At the DFT (LDA) level, Hf2NbMn3 [R-3m] shows a density of states within about 0.2 eV of the Fermi level of 1.023 states/eV per atom, a spin polarisation near the Fermi level of 27.05 % and a largest spin moment on one atom of 0.896 μB.
At the WC level, PtAuPb2 [P-3m1] shows a density of states within about 0.2 eV of the Fermi level of 0.450 states/eV per atom and a mean Fermi velocity of 8.380 10⁵ m/s.
At the DFT-HSE06 level, CrCu2ZnN [P4/mmm] ((001)-plane biaxial strain: -3%) shows a density of states within about 0.2 eV of the Fermi level of 0.165 states/eV per atom, a spin polarisation near the Fermi level of -23.19 % and a largest spin moment on one atom of 2.786 μB.
At the DFT-HSE06 level, AuPd2In2 [I4mm] (lattice fixed to that of AuCu2In2) shows a density of states within about 0.2 eV of the Fermi level of 0.308 states/eV per atom.
At the DFT-PBEsol level, TaCo4Al3 [I4/mmm] shows a density of states within about 0.2 eV of the Fermi level of 0.402 states/eV per atom, a spin polarisation near the Fermi level of 41.43 %, a largest spin moment on one atom of 0.564 μB, a magnetocrystalline anisotropy (positive for an easy axis) of 0.026 meV/atom, a magnetocrystalline anisotropy per volume (positive for an easy axis) of 0.348 MJ/m³ and an orbital moment of the most magnetic element of 0.018 μB.
At the DFT (LDA) level, CdO [Fm-3m] (uniaxial [001] strain of -1.5%) shows a density of states within about 0.2 eV of the Fermi level of 0.180 states/eV per atom, a mean Fermi velocity of 2.277 10⁵ m/s, an energy relative to the unstrained cell of 1.692 meV/atom and a uniaxial stress, positive in tension of -3.011 GPa.
At the PBEsol+SOC level, Co6PtPd [P4/mmm] (uniaxial [110] strain of +1.2%) shows a density of states within about 0.2 eV of the Fermi level of 1.157 states/eV per atom, a largest spin moment on one atom of 1.773 μB and a largest orbital moment on one atom, in size of 0.083 μB.
According to DFT-r2SCAN, Cs2NaTiCl6 [Fm-3m] (at 6 gigapascals) (remark: doubtful: the average over energy may be far from the value at the Fermi level itself, and can even change the other way) has a density of states within about 0.2 eV of the Fermi level of 0.684 states/eV per atom.
At the vdW-DF3-opt2 level, MgLaNi2Ga2 [P-3m1] ((0001)-plane biaxial strain: +1.6%) shows a density of states within about 0.2 eV of the Fermi level of 0.649 states/eV per atom, an energy relative to the unstrained cell of 5.224 meV/atom and a mean in-plane stress, positive in tension of 2.982 GPa.
According to DFT-r2SCAN, CsCoCl3 [P63/mmc] (remark: doubtful: the run may have ended in a false, metastable or unconverged electronic or spin state) has a density of states within about 0.2 eV of the Fermi level of 1.114 states/eV per atom, a spin polarisation near the Fermi level of -100 % and a largest spin moment on one atom of 2.596 μB. Measurements on it find an ordered moment of 3.11 μB (for Co, extrapolated to 0 K, by neutron diffraction, on a single crystal).
According to DFT-PBEsol, Zr2VSb [P4/mmm] has a density of states within about 0.2 eV of the Fermi level of 0.760 states/eV per atom and a mean Fermi velocity of 3.113 10⁵ m/s.
According to r²SCAN+SOC, Cd4S3 [R-3m] has a density of states within about 0.2 eV of the Fermi level of 0.126 states/eV per atom.